Computed values

[HSE06] AlGa2N3 (aluminum gallium nitride) [Imm2]: calculated band gap = 3.8 eV [expt.: AlGa2N3 (alloy, P63mc): band gap = 4.09 eV (film, photoluminescence peak)]